{"formula": "RbBiS2", "sg": "R-3m", "xc": "PBEsol", "elastic constant C33 [GPa]": 68.88, "elastic constant C44 [GPa]": 26.70, "Poisson's ratio (Hill average)": 0.261, "longitudinal speed of sound in a polycrystal [km/s]": 3.710, "transverse speed of sound in a polycrystal [km/s]": 2.110, "elastic Debye temperature [K]": 229.8}
{"formula": "zinc-blende CdSe", "sg": "F-43m", "xc": "HSEsol", "calculated band gap [eV]": 1.35, "observed": "band gap 1.7 eV (sphalerite, 300 K, direct)"}
{"formula": "TaMoN2", "sg": "P63/mmc", "xc": "RPBE", "formation energy [eV per atom]": -0.79}
{"formula": "Pt", "xc": "PET-OMAD-S (machine-learned potential)", "volume [Å³ per atom]": 15.0, "observed": "volume 15.08 Å³/atom (diffraction)"}
{"formula": "GeSi3", "sg": "P3m1", "case": "-1.5% uniaxial strain along [0001]", "xc": "r2SCAN", "volume [Å³ per atom]": 20.5}
{"formula": "HfMoC", "sg": "P3m1", "xc": "r2SCAN", "density of states within about 0.2 eV of the Fermi level [states/eV per atom]": 0.486, "mean Fermi velocity [10⁵ m/s]": 2.138, "Drude plasma energy (mean over directions) [eV]": 1.811, "Drude plasma energy (in the basal plane) [eV]": 1.899, "Drude plasma energy (along c) [eV]": 1.619, "resistivity times mean free path, ρλ (mean over directions) [10⁻¹⁶ Ω m²]": 32.19}
{"formula": "Zn2SSe", "sg": "P-4m2", "case": "+4.5% biaxial strain in the (001) plane", "xc": "PBEsol on HSE06 bands + SOC", "electron mobility at 300 K (mean over directions) [cm²/(V s)]": 503.8, "electron mobility at 300 K (in the strained plane, on average) [cm²/(V s)]": 504.1, "electron mobility at 300 K (normal to the strained plane) [cm²/(V s)]": 503.3, "hole mobility at 300 K (mean over directions) [cm²/(V s)]": 86.26, "hole mobility at 300 K (in the strained plane, on average) [cm²/(V s)]": 69.25, "hole mobility at 300 K (normal to the strained plane) [cm²/(V s)]": 120.3}
{"formula": "CdHgSSe", "sg": "P3m1", "xc": "PBEsol", "shear modulus (Hill average) [GPa]": 14.92, "Young's modulus (Hill average) [GPa]": 41.08, "elastic constant C11 [GPa]": 76.82, "elastic constant C12 [GPa]": 48.23, "elastic constant C13 [GPa]": 40.02, "elastic constant C33 [GPa]": 88.45}
{"formula": "Ga2AlPAs2", "sg": "I-4m2", "xc": "WC", "hole mass (harmonic mean over directions) [m_e]": 0.167}
{"formula": "KYTe2", "sg": "R-3m", "xc": "PBEsol", "lattice constant a [Å]": 4.414, "lattice constant c [Å]": 24.29, "density [g/cm³]": 4.657, "mean distance to the nearest neighbour [Å]": 3.166}
{"formula": "HfTi2C3", "sg": "P-3m1", "xc": "PBE", "volume [Å³ per atom]": 10.9}
{"formula": "cubic BP", "case": "+1.5% biaxial strain in the (110) plane", "xc": "PBEsol", "density [g/cm³]": 2.927, "mean distance to the nearest neighbour [Å]": 1.967, "shortest distance from P to its first shell of neighbours [Å]": 1.967, "longest distance from P to its first shell of neighbours [Å]": 1.983, "strain normal to the (110) plane [%]": -0.363, "observed": "unstrained BP (cubic, F-43m): density 2.9 g/cm³ (298 K)"}
{"formula": "LiF", "case": "+0.5% uniaxial strain along [001]", "xc": "PET-OMAD-S (machine-learned potential)", "volume [Å³ per atom]": 8.0, "observed": "unstrained LiF (Fm-3m): volume 8.17 Å³/atom (diffraction)"}
{"formula": "Ca3BN3", "sg": "P4/mmm", "case": "-3.6% biaxial strain in the (001) plane, other dimensions held", "xc": "PBEsol", "energy relative to the unstrained cell [meV/atom]": 28.24, "mean in-plane stress, positive in tension [GPa]": -9.640}
{"formula": "3C-SiC", "sg": "F-43m", "case": "+1% biaxial strain in the (001) plane, other dimensions held", "xc": "PBEsol", "remark": "doubtful: the result may have an error that comes from the set-up or the analysis", "mean electron effective mass [electron masses]": 0.30, "observed": "unstrained SiC (3C, F-43m): electron mass 0.32 m_e (conductivity)"}
{"formula": "rocksalt SnSe", "xc": "PBEsol", "bulk modulus [GPa]": 58, "observed": "SnSe (alpha-SnSe, GeS type, orthorhombic Pnma): bulk modulus 31.1 GPa (synchrotron powder XRD in DAC)"}
{"formula": "Ru3Ag", "sg": "P4/mmm", "xc": "PBEsol", "elastic constant C33 [GPa]": 322.4, "elastic constant C44 [GPa]": 137.9, "Poisson's ratio (Hill average)": 0.298, "longitudinal speed of sound in a polycrystal [km/s]": 5.795, "transverse speed of sound in a polycrystal [km/s]": 3.108, "elastic Debye temperature [K]": 427.0}
{"formula": "zincblende ZnO", "xc": "r2SCAN", "mean electron effective mass [electron masses]": 0.18, "observed": "ZnO (hexagonal (C6v), P63mc): electron mass 0.28 m_e (single crystal)"}
{"formula": "YGa2", "sg": "P6/mmm", "xc": "PBEsol", "density of states within about 0.2 eV of the Fermi level [states/eV per atom]": 0.418, "mean Fermi velocity [10⁵ m/s]": 6.321, "shear modulus (Hill average) [GPa]": 58.74, "Young's modulus (Hill average) [GPa]": 142.0, "elastic constant C11 [GPa]": 190.1, "elastic constant C12 [GPa]": 54.81}
{"formula": "MgCd2Te3", "sg": "I-4m2", "xc": "PBEsol", "remark": "without LO-TO splitting", "highest zone-center phonon frequency [cm⁻¹]": 261}
{"formula": "Ga2AlP3", "sg": "P3m1", "xc": "PET-OMAD-S (machine-learned potential)", "shear modulus (Hill average) [GPa]": 44.03, "Young's modulus (Hill average) [GPa]": 111.6, "elastic constant C11 [GPa]": 147.1, "elastic constant C12 [GPa]": 50.24, "elastic constant C13 [GPa]": 41.49, "elastic constant C33 [GPa]": 156.9}
{"formula": "ZrInN2", "sg": "P4/mmm", "case": "1 + 1 superlattice", "xc": "r2SCAN", "volume [Å³ per atom]": 12.6}
{"formula": "KZnP", "sg": "P63/mmc", "xc": "HSE06", "calculated band gap [eV]": 1.71}
{"formula": "Ga2PAs", "sg": "I-42d", "case": "on the lattice of In2PAs", "xc": "HSE06", "calculated smallest direct gap [eV]": 0.215, "observed": "GaP0.5As0.5 (alloy, F-43m): smallest direct gap 2.04 eV (polycrystal, 1e+17 carriers per cm³, 300 K, electroreflectance)"}